Computed values

Formula, Symmetry, System, Functional, Remark, Result, lab value
KNaMnH6, I-4m2, -, AM05, -, largest local magnetic moment (spin contribution) 2.998 Bohr magnetons, -
Sr₂IrO₄ (distrontium iridium tetroxide), "P2/m, no. 10", -, HSE06 hybrid DFT, -, largest local magnetic moment (spin contribution) 0.529 Bohr magnetons, "Sr2IrO4 (tetragonal layered perovskite, I41/acd): ordered moment 0.36 μB (single crystal, for Ir, single-crystal neutron scattering)"
EuPo (europium polonide), "Fm3̄m, no. 225", -, HSE06 hybrid DFT, -, largest local magnetic moment (spin contribution) 6.736 Bohr magnetons, -
La₂FeAlO₆, "C2/m, no. 12", "+3% equibiaxial strain in (001), other strain components zero", DFT (PBEsol), -, largest local magnetic moment (spin contribution) 3.964 Bohr magnetons; energy relative to the unstrained structure 24.68 meV/atom; avg. in-plane stress (+ = tension) 11.10 GPa, -
Ca₂CrSbO₆, "C2/m, no. 12", 120° spiral spin structure, optB86b-vdW+U, -, largest local magnetic moment (spin contribution) 2.875 Bohr magnetons; energy relative to the ferromagnetically initialized state 6.158 meV per Cr atom, "Ca2CrSbO6 (P21/c): ordered moment 2.564 μB (for Cr, 2 K, neutron powder diffraction)"
brannerite-type UTi₂O₆, -, -, r2SCAN meta-GGA, -, largest local magnetic moment (spin contribution) 1.969 Bohr magnetons, -
VInF₃, "Pm3̄m, no. 221", -, TASK, -, largest local magnetic moment (spin contribution) 2.778 Bohr magnetons, -
Nd₂MnO₄, "I4/mmm, no. 139", -, PBEsol+U, -, largest local magnetic moment (spin contribution) 3.047 Bohr magnetons, -
NiNb2O6, P-421m, -, r2SCAN meta-GGA, -, largest local magnetic moment (spin contribution) 1.660 Bohr magnetons; energy relative to the ordered Cmmm structure -37.16 meV/atom, -
Ca2RuBiO6, Fm-3m, -, MVS, -, largest local magnetic moment (spin contribution) 2.264 Bohr magnetons, -
MoPt2Se3Te3, Cm, -, HSE06 hybrid DFT, -, largest local magnetic moment (spin contribution) 2.263 Bohr magnetons, -
Rb2MgMnF6, P4/mmm, -, rSCAN, not the ground state, largest local magnetic moment (spin contribution) 4.617 Bohr magnetons, -